Calculated properties

* monoclinic Mg<sub>8</sub>Pd<sub>2</sub>Ag<sub>4</sub>SnSi (space group No. 12), under an applied pressure of 3 GPa: r²SCAN atomic volume 17 Å3/atom
* monoclinic AgSbS<sub>16</sub>F<sub>6</sub> (space group No. 15), under an applied pressure of 2 GPa: LDA atomic volume 18 Å3/atom [experimental value: AgSbS16F6 (C2/c) at ambient pressure: volume 21.92 Å³/atom (diffraction)]
* Sc5SiSeS3 (space group Cm), -1.2% biaxial strain in the (010) plane: PET-OMat-S (machine-learned potential) atomic volume 19 Å3/atom
* Sr3Fe2CuO8 (space group Pmmm): GGA-PBEsol atomic volume 12 Å3/atom